Calculated properties

1. CrVSe4 (Imma): PBE calculated band gap 0.00 eV
2. rutile-type ZrO2 (P42/mnm), +1% biaxial strain in the (001) plane: PBEsol strain normal to the (001) plane -0.629 %
3. La2PtIn5Ga5 (I-4m2): PET-OMat-S (machine-learned potential) energy of formation -0.39 eV/atom
4. orthorhombic MgSiN2 (Pna21), +3% (010) biaxial strain: LDA hole mass (harmonic mean over directions) 1.393 m_e, energy relative to the unstrained cell 17.81 meV/atom, mean in-plane stress, positive in tension 9.171 GPa
5. cubic perovskite PbSnO3: HSE06@PBE calculated smallest direct gap 3.832 eV; vs observed: PbSnO3 (Fd-3m): band gap 2.8 eV (powder, UV-vis diffuse reflectance)
6. WGePt (I4mm), on the lattice of WGeSi: PW91 density of states within about 0.2 eV of the Fermi level 0.806 states/eV per atom, mean Fermi velocity 4.367 10⁵ m/s
7. MgGeN2 (P3m1), -2.25% (0001) biaxial strain: PBE+D3(BJ) energy relative to the unstrained cell 12.95 meV/atom, mean in-plane stress, positive in tension -7.809 GPa
8. Nb3AlC2 (P63/mmc): LDA density of states within about 0.4 eV of the Fermi level 0.288 states/eV per atom
9. GeSi3O8 (Pmmm), -0.5% uniaxial strain parallel to [001]: CHGNet 0.3.0+D3(BJ) (machine-learned potential) volume 8.3 Å³/atom
10. SnGeO4 (Cmmm): PBE volume 11.2 Å³/atom
11. Ti2Nb2Co5Ni (P4/mmm): SevenNet-0 (machine-learned potential) energy of formation -0.23 eV/atom
12. CoPt4Ni3Si8 (Pm), +2.4% uniaxial strain along [001]: TPSS density of states within about 0.4 eV of the Fermi level 0.288 states/eV per atom
13. Li4BaN2 (I41/amd), -0.5% (110) biaxial strain: PET-OMat-S (machine-learned potential) volume 15.1 Å³/atom
14. Cu3Au-type Ni3Pt, +2.25% (001) biaxial strain: PBE volume 12.4 Å³/atom
15. Mg3ZnSi2O8 (R-3m): PBE (remark: without LO-TO splitting) top optical phonon 793 cm-1
16. Cu5In4Sn (Cm): LDA (remark: doubtful: it includes the strain energy of another functional's geometry) energy of formation 0.08 eV/atom
17. Na2TlFeF6 (P21/c): r²SCAN net moment 0.50 μB/atom
18. InAlBN3 (P3m1): PBEsol lowest optical phonon at the zone centre (negative if imaginary) 95.97 cm⁻¹
19. Ge3Sn (P-6m2): PBE density 5.190 g/cm³, mean distance to the nearest neighbour 2.542 Å, lattice constant a 4.225 Å, lattice constant c 13.94 Å, mean distance from the Sn site to its 4 nearest neighbours 2.689 Å
20. Ba4Zr3SnO12 (P4/mmm): MACE-MPA-0 (machine-learned potential) elastic constant C44 76.96 GPa, Poisson's ratio (Hill average) 0.256, longitudinal speed of sound in a polycrystal 6.433 km/s, transverse speed of sound in a polycrystal 3.686 km/s, elastic Debye temperature 491.6 K
21. Pb2ZrTiO6 (Amm2), +2% strain along the [010] axis, no transverse cell relaxation: PBE energy relative to the unstrained cell 3.142 meV/atom, uniaxial stress, positive in tension 3.801 GPa
22. Ti (Im-3m): r²SCAN volume 17.2 Å³/atom; vs observed: volume 17.68 Å³/atom (298 K, diffraction)
23. SrTiO3 (R3m), in the unit cell of BaTiO3: HSE06 calculated band gap 3.84 eV; vs observed: unstrained SrTiO3 (Pm-3m): band gap 3.2 eV (powder, photoelectrochemical photocurrent spectrum)
24. SrMn2O3 (Cmmm): PBE volume 14.0 Å³/atom
25. AgInV2O6 (P4/mmm), at a pressure of 8 GPa: PBE (remark: doubtful) largest spin moment on one atom 0.213 μB
26. ScHfCo4 (F-43m): SevenNet-0 (machine-learned potential) volume 13.4 Å³/atom
27. In2Al2SbPAs2 (P1), P1 configuration, 67% heteroatomic pairs: r²SCAN density 4.636 g/cm³, mean distance to the nearest neighbour 2.490 Å, lattice constant a 7.266 Å, lattice constant b 8.441 Å, lattice constant c 10.27 Å
28. CoNiAl2 (P2/m), +1.5% (010) biaxial strain: PBEsol longest distance from Al to its first shell of neighbours 2.713 Å, strain normal to the (010) plane -1.215 %
29. H4NF (P63mc), [1-100], [0001] shear strain component = +4.5%: HSE06@PBE calculated band gap 7.96 eV
30. FeCl2 (C2/m): optB86b-vdW (remark: not the ground state) density of states within about 0.4 eV of the Fermi level 0.940 states/eV per atom, largest spin moment on one atom 3.475 μB; vs observed: FeCl2 (hexagonal, R-3m): ordered moment 4.4 μB (for Fe, neutron diffraction)
31. Ti4FeS8 (F-43m): r²SCAN density of states within about 0.4 eV of the Fermi level 0.553 states/eV per atom, spin polarisation near the Fermi level -61.45 %, largest spin moment on one atom 3.056 μB
32. MgHgZnTe3 (P3m1), -4.5% (0001) biaxial strain: PBE lowest optical phonon at the zone centre (negative if imaginary) 21.50 cm⁻¹